First-principles data

When rhombohedral Ag2NbO6Sb [R-3, #148] is calculated with r2SCAN meta-GGA, the calculated energy band gap is 2.21 eV.

When LiO3Ta (R3c) is measured, the band gap is 4.5 eV (UV absorption edge). We ran PBE0 on ilmenite-type LiO3Ta and found that its calculated energy band gap is 6.93 eV.

When tetragonal As2SnSr [I-42d, #122] is calculated with HSE06+D3, the calculated energy band gap is 0.86 eV.

When orthorhombic Be5HgI12 [I222, #23] is calculated with DD-RSH-CAM with spin-orbit coupling, the calculated energy band gap is 4.44 eV.

When Ir3Ge2Te [P212121] (no spin) is calculated with r²SCAN+rVV10, the calculated energy band gap is 0.00 eV.

We ran HSE06 hybrid DFT on CaInF3 [R3m] and found that its calculated energy band gap is 3.95 eV.

When Y2MnTe7 [Cmmm] is calculated with r²SCAN+rVV10, the calculated energy band gap is 0.00 eV.

When rhombohedral Ca2NbO6Sc [R3, #146] is calculated with HSE06 hybrid DFT, the calculated energy band gap is 5.19 eV.

We ran G0W0 with spin-orbit coupling on hexagonal LiNbO2 [P6_3/mmc, #194] and found that its calculated energy band gap is 2.39 eV.

When trigonal CI2La4Os [P-3m1, #164] is calculated with r2SCAN meta-GGA, the calculated energy band gap is 0.00 eV.

When orthorhombic O3PTl [Pnma, #62] is calculated with HSE06 hybrid DFT, the calculated energy band gap is 5.20 eV.

Experimentally, Gd2O3 (Ia-3) has a band gap of 5.3 eV (approximate). We ran r2SCAN meta-GGA on monoclinic Gd2O3 [C2/m, #12] and found that its calculated energy band gap is 3.99 eV.